Calculated properties

Task: estimate the r²SCAN result for Pd3InSb2 [Cmcm].
Answer: shear modulus 32 GPa and Young's modulus 87 GPa

Task: estimate the r²SCAN result for MnGa2 [P4/mmm, #123].
Answer: volume 16 Å³/atom

Q: What does HSE give for CZTS (Cu2ZnSnS4) [I-4, #82]?
A: The volume is 20 Å³/atom.
Experimentally, it has a volume of 20.02 Å³/atom (293 K, diffraction).

Task: estimate the HSE result for lanthanum fluorosulfide (LaSF) [P4/nmm, #129].
Answer: calculated band gap 2.4 eV
Experiment gives it an optical gap of 2.8 eV (at an unstated temperature).